DFT results

CoNiSi4 [I41/amd], +1.6% uniaxial strain along [110], other dimensions held by GGA-PBE => nearest-neighbor distance averaged over all atoms 2.327 Å, min. Si–1NN distance 2.323 Å, maximum first-shell bond length around silicon 2.362 Å
trigonal Te [P3221], -1% uniaxial strain along [1-100] by PBE+D3(BJ) => E(ε) − E(0) 0.319 meV atom⁻¹, uniaxial stress (tension positive) -0.312 GPa
hawleyite (CdS) by PET-MAD-S 1.6 (machine-learned potential) => volume 25.4 Å³/atom [observed: volume = 24.81 Å³/atom (diffraction)]
Ga$_{2}$ScIn$_{3}$N$_{6}$ [C2] by r²SCAN => CBM effective mass 0.15 m_e
AuCl [P63mc] by PET-OMat-S (machine-learned potential) (remark: doubtful: it relaxed to a cell whose proportions differ from the given one's by over 8%) => volume 24.8 Å³/atom
Heusler FeCo$_{2}$Ge [Fm-3m] by r²SCAN => E$_{form}$ -0.23 eV per atom [observed: formation enthalpy = -46 kJ/mol (give or take 0.022, at 298 K, by direct synthesis calorimetry)]
Mg$_{2}$Ge$_{2}$N$_{3}$Cl$_{3}$ [R3] by PET-OMAD-S (machine-learned potential) => arithmetic mean of the Voigt and Reuss shear moduli 32.57 GPa, polycrystalline Young's modulus (Hill) 85.83 GPa, C$_{11}$ 214.7 GPa, C$_{12}$ 79.32 GPa, C$_{13}$ 33.14 GPa, C$_{33}$ 82.63 GPa
TiMo3CN3 [P3m1], +1.6% biaxial strain in the (0001) plane by r²SCAN => volume 10.3 Å³/atom
RbKMnO2 [C2/c] by r²SCAN => net magnetic moment μ 0.00 μB/atom
Heusler VMn$_{2}$Al [Fm-3m] by BLYP (remark: doubtful) => net magnetic moment μ 0.50 μB/atom [observed: saturation moment per atom = 0.5 μB (L2_1 Heusler)]
Cs$_{2}$RbMnF$_{5}$ [P4/mbm] by PBE+U => volume 24.0 Å³/atom
Ga$_{2}$LuAlO$_{6}$ [R3] by MACE-MPA-0 (machine-learned potential) => C$_{44}$ 72.78 GPa, Poisson's ratio (Hill) 0.310, aggregate compressional wave velocity V$_{P}$ 6.329 km s⁻¹, v$_{t}$ (polycrystal) 3.322 km s⁻¹, elastic Debye temperature θ$_{D}$ 506.4 K
ordered TiS$_{1.75}$Se$_{0.25}$ [P3m1] by r²SCAN+D3(BJ) => E$_{form}$ -1.54 eV per atom
Ti3Co3Ge2Si [P-6] by MACE-MPA-0 (machine-learned potential) => volume 13.5 Å³/atom
Sr$_{5}$Mn$_{2}$SbO$_{10}$ [I4/mmm] by PBE+U => largest local magnetic moment (spin contribution) 3.590 μ_B
cubic perovskite BaTiO$_{3}$ by GGA-PBEsol => energy relative to the Amm2 phase 5.09 meV atom⁻¹
FeF2 [P42/mnm] by MACE-MPA-0 (machine-learned potential) => volume 12.9 Å³/atom [observed: volume = 12.17 Å³/atom (diffraction)]
ordered PbGe$_{0.5}$Sn$_{0.5}$ [R3m] by GGA-PBE => computed band gap 0.00 eV
RbCuTiN$_{2}$ [P-4m2], -0.75% axial strain in the [001] direction by GGA-PBEsol => a-axis length 3.567 Å, unit-cell edge length c 6.372 Å, density 4.606 g cm⁻³, nearest-neighbor distance averaged over all atoms 2.184 Å, min. Cu–1NN distance 2.010 Å, maximum first-shell bond length around copper 2.010 Å
CdBeSSe [Cm] by HSE06@PBE => computed band gap 2.53 eV
CaPb3S2Se2 [R-3m] by GGA-PBEsol => density 6.963 g cm⁻³, nearest-neighbor distance averaged over all atoms 2.949 Å, a-axis length 4.202 Å, unit-cell edge length c 41.35 Å, average Ca-site bond length (6 nearest neighbors) 2.941 Å
half-Heusler TaFeSb, +1.5% axial strain in the [110] direction by GGA-PBE => lowest optical phonon frequency at Γ (imaginary shown as negative) 169.9 1/cm, relative permittivity ε$_{r}$ (electronic contribution, averaged over directions) 21.55, directionally averaged long-wavelength refractive index 4.642
ScBiGa$_{2}$O$_{6}$ [R3] by GGA-PBE => directional harmonic mean hole mass ⟨1/m$_{h}$*⟩⁻¹ 2.362 m_e, arithmetic mean of the Voigt and Reuss shear moduli 58.77 GPa, polycrystalline Young's modulus (Hill) 153.8 GPa, C$_{11}$ 258.0 GPa, C$_{12}$ 130.4 GPa
ZrSi$_{3}$O$_{8}$ [R3m] by SevenNet-0 (machine-learned potential) => volume 20.3 Å³/atom